CuP4O11 (P-1): calculated and measured properties

Volume: calculated: r²SCAN+U 12.35 Å³/atom; DFT (r2SCAN) 12.32 Å³/atom | expt.: 12.28 Å³/atom (diffraction)